Computed values

## Al5Sb3Se3 [Pmm2]
r2SCAN+rVV10 results
atomic volume: 28.0 Å³ per atom

## (NH4)2Mn(H2P2O7)2·2H2O [P-1]
r2SCAN+U+rVV10 results
atomic volume: 9.3 Å³ per atom
measured: volume = 9.83 Å³/atom (diffraction)

## Sr3MgAu3 [C2/m]
r²SCAN results
atomic volume: 28.5 Å³ per atom

## Ni7(TeO3)6Cl2 [R-3]
r2SCAN+U results
atomic volume: 14.8 Å³ per atom
measured: volume = 14.63 Å³/atom (293 K, diffraction)

## AgSeBr4 [C2/c]
r2SCAN+rVV10 results
atomic volume: 28.6 Å³ per atom

## Sc4PdPtCu2 [R-3m]
r²SCAN results
atomic volume: 17.4 Å³ per atom

## LuFe4B [P6/mmm]
r²SCAN results
atomic volume: 12.7 Å³ per atom

## Co2MnGe [P4/mmm]
r²SCAN results
atomic volume: 11.6 Å³ per atom

## LaSc2P3 [P-3m1]
r²SCAN results
atomic volume: 21.6 Å³ per atom

## Nb2Co2GaBi [I-42d]
r²SCAN results
atomic volume: 16.9 Å³ per atom

## Fr2PbF8 [C2/m]
r²SCAN results
atomic volume: 29.8 Å³ per atom

## KNiFe2Cl8 [C2/m]
r2SCAN+U+rVV10 results
atomic volume: 25.1 Å³ per atom